At the r2SCAN level, tetragonal Al2S3(110) surface shows a surface energy of 0.36 J/m².

At the DD-r²SCANH with spin-orbit coupling level, Pb2MgUO6 [P21/c, monoclinic] shows a calculated band gap of 2.83 eV.

According to r²SCANh, Be2Sn2SbP3 [C2, monoclinic] has a calculated least direct gap of 1.25 eV, a density of 4.52 g/cm³ and an energy above competing phases of 51 meV/atom.

According to r2SCAN, lautite (CuAsS) has a formation energy of -0.24 eV per atom. When it is measured, the formation enthalpy is -64.11 kJ/mol (298 K, EMF with Cu+ solid electrolyte).

At the r2SCAN level, V3Mn3Si2 [R32, rhombohedral] shows a net magnetic moment of 0.32 μB per atom.

At the r²SCAN+U+rVV10 level, MoI3 [P63/mcm, hexagonal] shows a bulk modulus of 13 GPa.

At the r²SCAN+rVV10 level, PbPr2Se4 [I-42d] shows a bulk modulus of 66 GPa.

At the r2SCAN level, ε-Lu2S3 shows a mean linear thermal expansion at 300 K in the full quasi-harmonic approximation by r2SCAN of 6.8 10⁻⁶/K and a share of the positive part of the expansion at 300 K that modes with a negative Grüneisen parameter cancel, by r2SCAN of 4 %.

At the Boltzmann equation in the hybrid HSE06 level, CuCrTe2 [R3m, rhombohedral] shows a share of the lattice thermal conductivity that is tunnelling between modes at 300 K by the Boltzmann equation in HSE06 of 1.42 % and a mean width of the phonons, as a share of their frequency, at 300 K by the Boltzmann equation in HSE06 of 2.44 %.

At the r²SCAN's bands fitted to HSE06's (with spin-orbit coupling) level, Ag2Ga2SeS3 [C2, monoclinic] shows a band gap of the bands used, in HSE06 with spin-orbit coupling of 2.06 eV.

At the r²SCAN+rVV10 level, HgGa4Sb4Te [R3m, rhombohedral] shows a calculated band gap of 0.18 eV.

According to r2SCAN, CoRhAs(112) surface [Pnma, orthorhombic] has a surface energy of 1.32 J/m².